When Ag2 Be1 S4 Si1 in P1, triclinic is calculated with r2SCAN meta-GGA, the relative energy vs. I4̄ ordering is 37.58 meV per atom.
We ran GGA-PBEsol on the manganese boride Mn₅B₂ in C2/c, monoclinic (uniaxial strain ε = +1% along [010]) and found that its maximum distance from Mn to its first-shell neighbors is 2.131 Å and its average transverse strain is -0.321 %.
When the hafnium indium nitride Hf₂InN in R3̄m, rhombohedral (uniaxial strain ε = -1% along [112̄0]) is calculated with r2SCAN meta-GGA, the electronic density of states near the Fermi level (within about 0.2 eV) is 0.345 states/eV per atom, the strain energy is 1.310 meV per atom and the stress along the uniaxial loading direction (positive for tension) is -2.531 GPa.
We ran r2SCAN+D3(BJ) on As2 O1 S2 in C2/m, monoclinic and found that its E_f is -0.5 eV per atom.
When Fe5Sn in P-3m1 is calculated with r2SCAN meta-GGA, the magnetic moment per atom is 2.2 μ_B/atom.
We ran HSE06 hybrid DFT on As2 Ba3 In2 P2 in Cm, monoclinic ((001) in-plane biaxial strain of +0.75%) (remark: doubtful: the result may have an error that comes from the set-up or the analysis) and found that its out-of-plane strain ε_⊥ for the (001) orientation is 0.327 %.
When the strontium lead tin telluride SrPb₂SnTe₄ in P4/mmm, tetragonal is calculated with r2SCAN meta-GGA, the E_f is -0.8 eV per atom.
When the Sc-Co-Ga compound Sc₅CoGa₄ in P4/mmm, tetragonal ((001) in-plane biaxial strain of -2%) is calculated with GGA-PBEsol, the lattice parameter a is 3.138 Å, the c-axis length is 17.57 Å, the calculated density is 5.402 g/cc, the average nearest-neighbor distance ⟨d_NN⟩ is 2.810 Å, the shortest Ga–neighbor distance in the first coordination shell is 2.862 Å and the maximum distance from Ga to its first-shell neighbors is 3.654 Å.
We ran r2SCAN meta-GGA on ordered In₁.₅Al₀.₅O₃ in Cmc2₁, orthorhombic and found that its average volume per atom is 12 A^3/atom.
We ran rev-vdW-DF2 on Bi1 Ge2 Sc1 Te5 in P3m1, trigonal ((0001) in-plane biaxial strain of -1%) and found that its harmonic average of the effective mass of holes over crystal directions is 0.186 mₑ, its strain energy is 1.553 meV per atom and its mean in-plane stress (negative in compression) is -0.810 GPa.
When scandium(III) sulfide (Sc₂S₃) in Fddd, orthorhombic (uniaxial strain ε = -1.6% along [001]) is calculated with HSE06 hybrid DFT (remark: doubtful), the effective mass of electrons is 0.45 mₑ.
We ran BEEF-vdW on the Ir-Cu-Ag compound IrCu₄Ag in P3m1, trigonal (uniaxial strain ε = +1% along [112̄0]) and found that its average volume per atom is 14 A^3/atom.
When Be1 Cd1 Se1 Te1 in R3m, rhombohedral is calculated with GGA-PBEsol, the lowest optical phonon frequency at Γ (imaginary shown as negative) is 46.11 cm⁻¹.
We ran GGA-PBEsol on tetragonal tungsten bronze K₃Li₂Nb₅O₁₅ in P4/mbm, tetragonal ((110) in-plane biaxial strain of -1.5%) and found that its harmonic average of the effective mass of holes over crystal directions is 1.991 mₑ, its strain energy is 6.967 meV per atom and its mean in-plane stress (negative in compression) is -5.985 GPa.
We ran HSE06+D3(BJ) on the vanadium sulfide VS₃ in P1̄, triclinic ([100], [010] shear strain component = +1.5%) (remark: doubtful) and found that its computed band gap is 1.4 eV.
We ran HSE06 hybrid DFT on the Sc-Co-Ga compound Sc₂Co₉Ga in P4/mmm, tetragonal and found that its magnetic moment per atom is 1.0 μ_B/atom.
We ran GGA-PBEsol on the Ru-Co-Ni compound RuCo₄Ni₃ in Pmm2, orthorhombic and found that its lattice parameter a is 2.490 Å, its cell length b is 3.494 Å, its c-axis length is 9.886 Å, its calculated density is 9.903 g/cc and its average nearest-neighbor distance ⟨d_NN⟩ is 2.435 Å.
When the lanthanum copper oxide La₂Cu₂O₅ in P4₂/m, tetragonal is calculated with PBEsol+DMFT, the largest long-lived d-shell local moment in the paramagnetic state is 0.792 μB and the largest instantaneous d-shell magnetic moment is 0.924 μB.
We ran r2SCAN meta-GGA on the praseodymium vanadium oxide PrVO₃ in Pm3̄m, cubic and found that its electronic density of states near the Fermi level (within about 0.2 eV) is 1.685 states/eV per atom, its spin polarization near the Fermi level is 100 % and its largest local spin magnetic moment μ_spin is 2.124 μB. When PrVO3 (P21/c) is measured, the ordered moment is 1.62 μB (single crystal, for Pr, 10 K, single-crystal neutron diffraction).
We ran r2SCAN+D3(BJ) on La2SnBr2 in R-3m (-1% biaxial strain in the (0001) plane) and found that its average volume per atom is 36 A^3/atom.
When At2 Ge1 Sc2 in R3̄m, rhombohedral is calculated with HSE06+D3(BJ), the computed minimum vertical band gap is 1.281 eV.
When HfTiFe3As2 in R3m is calculated with GGA-PBEsol, the computed minimum vertical band gap is 0.801 eV.
We ran GGA-PBEsol on Sc4AsP3S8Se8 in C2 and found that its average volume per atom is 24 A^3/atom.
When Sc6CoNi in Pmmm (-1.2% uniaxial strain along [010]) is calculated with GGA-PBEsol, the average volume per atom is 19 A^3/atom.
When the calcium iridium cobalt silicide CaIrCoSi₂ in C2, monoclinic is calculated with r2SCAN meta-GGA, the electronic density of states near the Fermi level (within about 0.4 eV) is 0.378 states/eV per atom and the relative energy vs. I4̄m2 ordering is 2.072 meV per atom.
We ran r2SCAN meta-GGA on the sodium indium arsenide NaInAs in P1, triclinic (using the NaInSb cell parameters) (remark: doubtful: the gap is so narrow that the bands may be crossed or inverted) and found that its computed minimum vertical band gap is 0.224 eV.
When tin dioxide (SnO₂) in Fd3̄m, cubic is calculated with HSE06@PBE, the computed band gap is 3.6 eV. In experiments on SnO2 (phase not stated), the band gap is 3.5 eV (approximate value, undoped n-type).
When Pb4 Se2 Sn1 Te3 in Imm2, orthorhombic is calculated with HSE06 hybrid DFT, the computed minimum vertical band gap is 0.699 eV.
When brownmillerite barium indate (uniaxial strain ε = -2% along [010]) is calculated with r2SCAN meta-GGA, the average volume per atom is 17 A^3/atom. Experiment gives unstrained Ba2In2O5 (Ima2) a volume of 16.97 Å³/atom (diffraction).
We ran r2SCAN meta-GGA on CaPdSb in P63/mmc and found that its calculated density is 6.054 g/cc, its average nearest-neighbor distance ⟨d_NN⟩ is 2.847 Å, its lattice parameter a is 4.505 Å, its c-axis length is 8.372 Å and its mean Ca-site bond distance (CN = 12) is 3.339 Å.
When TiWN2 in P3m1 (+1.6% uniaxial strain along [1-100]) is calculated with GGA-PBEsol, the average transverse strain is -0.580 %.
We ran rev-vdW-DF2 on SnPSe in Pnna (-3% biaxial strain in the (001) plane) and found that its average volume per atom is 27 A^3/atom.